SnGe₄STe₄ (No. 160) by r2SCAN+rVV10 => calculated energy band gap 0.67 eV
L10 PdPt by LDA => calculated energy band gap 0.00 eV
Ta₂AgLaO₇ (No. 119), -3% uniaxial strain along [110], other dimensions held by HSEsol => calculated energy band gap 2.53 eV
CsBr (No. 225), on the lattice of CsCl by HSE06@PBE => calculated energy band gap 5.76 eV [observed: unstrained CsBr (Pm-3m): band gap 7.18 eV]
InB₂P₃ (No. 156), at 8 GPa by PBE => calculated energy band gap 0.00 eV
Ag2CO3 (C2/m), at 2.5 GPa by HSE06@PBE => calculated energy band gap 1.86 eV [observed: Ag2CO3 (monoclinic, P21/m) at ambient pressure: band gap 2.36 eV (powder, UV-vis diffuse reflectance)]
Sn₈CaBa₇O₂₄ (No. 221) by PBE => calculated energy band gap 0.54 eV
Cs2Pb2Br3Cl3 (R-3m), +2% biaxial strain in the (0001) plane, other dimensions held by HSE06@PBE => calculated energy band gap 2.39 eV [observed: unstrained CsPbBr1.5Cl1.5 (alloy, Pnma): band gap 2.72 eV]
TaS₂, 2D slab, -2% biaxial strain in its plane by LDA => calculated energy band gap 0.00 eV
ZrPtSe2Te2, sheet by HSE06@PBE => calculated energy band gap 0.65 eV
NbAlO₄ (No. 65), -1% biaxial strain in the (001) plane by GW (G₀W₀@PBEsol) => calculated energy band gap 3.06 eV
ordered Ta₀.₅Nb₀.₅N (No. 187) by vdW-DF2 => calculated energy band gap 0.00 eV
ordered Hf₀.₅Ti₀.₅O₂ (No. 7) by PBE => calculated energy band gap 2.83 eV [observed: Hf0.5Ti0.5O2 (orthorhombic, Pbcn): optical gap 3.42 eV (nanostructure, nanocrystalline sputtered film, allowed indirect transition, optical transmission)]
SnNi₂Pd (No. 225) by LDA => calculated energy band gap 0.00 eV
MgO (No. 225), +1% biaxial strain in the (001) plane by PBEsol => calculated energy band gap 4.50 eV [observed: unstrained MgO (Fm-3m): band gap 7.6 eV]
ordered W₀.₅Mo₀.₅N (No. 156), +3% biaxial strain in the (0001) plane by rSCAN => calculated energy band gap 0.00 eV
Bi2S3, sheet by PBE+D3 => calculated energy band gap 1.09 eV
WMoS4 (P-6m2), +2% biaxial strain in the (0001) plane by HSE06 => calculated energy band gap 1.10 eV [observed: unstrained WMoS4 (alloy, P63/mmc): band gap 1.4 eV (photoluminescence at ambient conditions)]
SnZnN₂ (No. 160), -2% biaxial strain in the (0001) plane by r2SCAN => calculated energy band gap 0.00 eV
orthorhombic CrNa₂O₄ by B3LYP (remark: doubtful) => calculated energy band gap 4.49 eV
beta-Sn (No. 141), -2.4% uniaxial strain along [110] by PBEsol => calculated energy band gap 0.00 eV [observed: unstrained Sn (I41/amd): band gap 0 eV (a metal, no gap)]
CuPt-ordered In₀.₅Ga₀.₅Sb (No. 160), +2% biaxial strain in the (11-20) plane by r2SCAN => calculated energy band gap 0.00 eV [observed: unstrained In0.5Ga0.5Sb (alloy, F-43m): band gap 0.43 eV]
Hf₂SiN₄ (No. 227), +2% biaxial strain in the (111) plane by r2SCAN => calculated energy band gap 0.00 eV
SnSi₁₁ (No. 115), +3% biaxial strain in the (001) plane by PBE+D2 (remark: doubtful: so small a gap may close between the k-points) => calculated energy band gap 0.02 eV
rhombohedral GeTe, at 3 GPa by PBEsol => calculated energy band gap 0.17 eV [observed: GeTe (R3m) at ambient pressure: optical gap 0.5 eV]
Cd₂AsBr (No. 187), on the lattice of Cd2AsI by PBEsol => calculated energy band gap 0.00 eV
ordered InSb₀.₅As₀.₅ (No. 8), R3m order by MS2 => calculated energy band gap 0.00 eV [observed: InSb0.5As0.5 (alloy, zinc blende, F-43m): band gap 0.11 eV (film, 5 K, magneto-infrared transmission)]
GaB₃N₂As₂ (No. 25) by HSE06@PBE => calculated energy band gap 0.75 eV
TiHfMgSrO₆ (No. 216), at 4 GPa by HSEsol => calculated energy band gap 3.07 eV
h-BN (No. 194), +0.75% shear strain between [11-20] and [1-100] by HSE06@PBE => calculated energy band gap 4.80 eV [observed: unstrained BN (hexagonal, P63/mmc): band gap 6.4 eV (approximate)]
BiSnSbTe₄, 2D slab, +1.5% biaxial strain in its plane by PBE0@PBE => calculated energy band gap 1.44 eV
Pb6SeTe5 (P-3m1) by PBEsol => calculated energy band gap 0.54 eV